Computed values

crystal & symmetry & case & lab value & theory & remark & result \\
\hline
Cs2SeBr6 & Fm-3m & +1.2% uniaxial strain along [111] & - & PBE+D3 & - & volume 37.0 Å³ per atom \\
WHfS$_3$Se & P3m1, no. 156 & - & - & PBE+D3(BJ) & doubtful & density of states within about 0.2 eV of the Fermi level 0.193 states/eV per atom \\
Ge$_9$Sn$_2$Si & Cm, no. 8 & under uniaxial strain of +0.75% in the [001] direction & - & DFT-LDA & - & volume 23.8 Å³ per atom \\
FePtNi6 & Fm-3m & +2% biaxial strain in the (111) plane & - & MACE-MPA-0 (machine-learned potential) & - & volume 12.1 Å³ per atom \\
PdNi3GeSi & P3m1 & - & - & GGA-PBEsol & - & density of states within about 0.2 eV of the Fermi level 0.552 states/eV per atom; Drude plasma energy (mean over directions) 5.260 eV; Drude plasma energy (in the basal plane) 5.640 eV; Drude plasma energy (along c) 4.400 eV; resistivity times mean free path, ρλ (mean over directions) 8.909 10⁻¹⁶ Ω m²; resistivity times mean free path, ρλ (in the basal plane) 8.009 10⁻¹⁶ Ω m² \\
perovskite YGaO$_3$ & Pnma, no. 62 & - & - & MACE-MPA-0 (machine-learned potential) & - & volume 11.4 Å³ per atom \\
Cs$_2$PbSiO$_4$ & P-3m1, no. 164 & - & - & MACE-MPA-0 (machine-learned potential) & - & elastic constant C11 62.24 GPa; elastic constant C12 99.77 GPa; elastic constant C13 38.15 GPa; elastic constant C33 116.5 GPa; elastic constant C44 20.09 GPa \\
LaYAl$_2$O$_6$ & P4/mmm, no. 123 & - & - & MACE-MPA-0 (machine-learned potential) & - & shear modulus (Hill average) 123.3 GPa; Young's modulus (Hill average) 305.3 GPa; elastic constant C11 333.6 GPa; elastic constant C12 126.9 GPa; elastic constant C13 122.1 GPa; elastic constant C33 338.6 GPa \\
CaMg2Sb2 & P-3m1 & +1.2% uniaxial strain along [1-100] & - & GLLB-SC & - & calculated smallest direct gap 2.386 eV \\
HZO & Pmmn, no. 59 & under biaxial strain of +1.5% in the (001) plane & - & PET-OMAD-S (machine-learned potential) & - & volume 11.2 Å³ per atom \\
α-quartz silica & - & under biaxial strain of +0.8% in the (0001) plane & - & non-SCC DFTB (tight binding) & - & energy relative to the unstrained cell 0.367 meV/atom; mean in-plane stress, positive in tension 0.593 GPa \\
ZrSi$_3$O$_8$ & P3, no. 143 & under uniaxial strain of -0.8% in the [0001] direction & - & rigid-ion Morse (force field) & - & energy relative to the unstrained cell 0.565 meV/atom; uniaxial stress, positive in tension -1.186 GPa \\
Fe$_4$SnSi$_3$ & R3, no. 146 & - & - & GGA-PBEsol & - & density of states within about 0.2 eV of the Fermi level 0.882 states/eV per atom; spin polarisation near the Fermi level -64.79 %; largest spin moment on one atom 1.370 μB \\
Sc2S2Se & I-4m2 & - & - & DFT-LDA & - & formation energy -1.71 eV per atom \\
Ag$_3$Cd & P6$_3$/mmc, no. 194 & under uniaxial strain of -1% in the [11-20] direction & - & PET-OMat-S (machine-learned potential) & - & volume 18.5 Å³ per atom \\
Y2InGaO6 & P-6m2 & at 6 GPa & - & MS2 & - & volume 12.8 Å³ per atom \\
PdTaVS$_6$ & - & nanosheet & - & HSE & - & largest spin moment on one atom 1.729 μB \\
VRuC & Pmma, no. 51 & - & - & GGA-PBE & - & magnetic moment 0.00 μB per atom \\
zirconium diselenide & Pca2$_1$, no. 29 & - & - & r²SCAN & - & formation energy -1.43 eV per atom \\
TiNbCr$_2$C$_2$ & P4mm, no. 99 & - & - & GGA-PBEsol & - & formation energy -0.52 eV per atom \\
Ba2LaRuO6 & C2/m & at 5 GPa & - & HSE06@PBE & - & calculated band gap 2.13 eV \\
NaNb4O5F & P4/mmm & -1% biaxial strain in the (001) plane & - & r²SCAN & - & lattice constant a 4.112 Å; lattice constant c 8.283 Å; density 5.852 g/cm³; mean distance to the nearest neighbour 2.142 Å; shortest distance from F to its first shell of neighbours 2.146 Å; longest distance from F to its first shell of neighbours 2.146 Å \\
palladium & - & - & volume = 14.75 Å³/atom (diffraction) & optB86b-vdW & - & volume 14.9 Å³ per atom \\
zinc-blende aluminum nitride & - & under biaxial strain of +1.6% in the (110) plane & unstrained AlN (zincblende, F-43m): band gap = 5.34 eV & HSE06@PBE & - & calculated band gap 4.46 eV \\
CuAu-ordered AlGaN$_2$ & - & - & - & TPSS & - & volume 11.1 Å³ per atom \\
Sn$_2$WMoSe$_8$ & Imm2, no. 44 & under uniaxial strain of -1.2% in the [001] direction & - & r2SCAN+rVV10 & - & lattice constant a 3.545 Å; lattice constant b 25.79 Å; lattice constant c 6.052 Å; density 6.897 g/cm³; mean distance to the nearest neighbour 2.625 Å; shortest distance from Mo to its first shell of neighbours 2.588 Å \\
BaAl$_2$ZrO$_6$ & P4/mmm, no. 123 & - & - & SCAN & - & formation energy -3.26 eV per atom \\
ScPb$_2$SbO$_6$ & P4/mmm, no. 123 & under biaxial strain of +2.4% in the (100) plane & - & r²SCAN & - & lattice constant c 4.170 Å; density 8.156 g/cm³; mean distance to the nearest neighbour 2.164 Å; shortest distance from Sc to its first shell of neighbours 2.085 Å; longest distance from Sc to its first shell of neighbours 2.116 Å; strain normal to the (100) plane -1.731 % \\
TaMoN & P3m1, no. 156 & - & - & GGA-PBEsol & - & formation energy -0.59 eV per atom \\
GaAl2N3 & P-3m1 & +3.6% biaxial strain in the (10-10) plane, other dimensions held & GaAl2N3 (alloy, P63mc): band gap = 4.87 eV (film, optical transmittance and reflectance) & HSE06@PBE & - & calculated smallest direct gap 4.482 eV \\
In$_2$Al$_2$N$_3$P & Pmm2, no. 25 & - & - & MS2 & - & density of states within about 0.2 eV of the Fermi level 0.074 states/eV per atom \\
In$_3$Te$_2$S & I4/mmm, no. 139 & 6 GPa & - & GGA-PBEsol & - & volume 24.5 Å³ per atom \\